DFT (LDA) gives LiSr$_{2}$AuSb$_{2}$ in P$\bar{6}$m2, No. 187 a magnetic moment of 0.00 μB/atom.
r2SCAN+rVV10 gives TlNdO$_{2}$ in Fd$\bar{3}$m, No. 227 a density of 8.80 g/cm³ and an energy above competing phases of 143 meV/atom.
DFT (r2SCAN) gives NaMgRhH$_{6}$ in F$\bar{4}$3m, No. 216 a formation energy of -0.38 eV/atom.
DFT (r2SCAN) gives SnSiTe5 in I-4 a density of 5.78 g/cm³, an energy above competing phases of 132 meV/atom, a cohesive energy of 2.76 eV/atom and a states at Fermi level of 0.23 per eV per atom.
a calculation of masses (PBEsol's bands fitted to HSE06's, without spin-orbit coupling) predicts that Ca$_{3}$AsCl$_{3}$ in Pm$\bar{3}$m, No. 221 has a complexity factor of the electrons in HSE06 of 3.7, a density-of-states mass of the electrons in HSE06 of 1.27 mₑ, an electron mass in HSE06, in the lightest direction of 0.53 mₑ, an electron mass in HSE06, in the heaviest direction of 0.53 mₑ, a least vertical distance from the electrons' band to the next, near its edge, in HSE06 of 0.00 eV and an assured complexity factor of the electrons in HSE06 of 3.7.
DFT (r2SCAN) predicts that β-cadmium uranate has a volume of 14.2 Å³/atom. In experiments on it, the volume is 14.09 Å³/atom (diffraction).
hybrid DFT (HSE06) gives NbSbO$_{4}$ in C2/c, No. 15 a calculated least direct gap of 2.64 eV, a density of 5.65 g/cm³ and an energy above competing phases of 16 meV/atom. Experimentally, NbSbO4 (Pna21) has a band gap of 3.1 eV (powder, diffuse reflectance). Experimentally, NbSbO4 (stibiocolumbite, Pna21) has a density of 5.68 g/cm³ (calculated from unit cell, X-ray).
r2SCAN+rVV10 predicts that Mg$_{9}$Se$_{8}$I$_{2}$ in R$\bar{3}$m, No. 166 has a volume of 22.2 Å³/atom.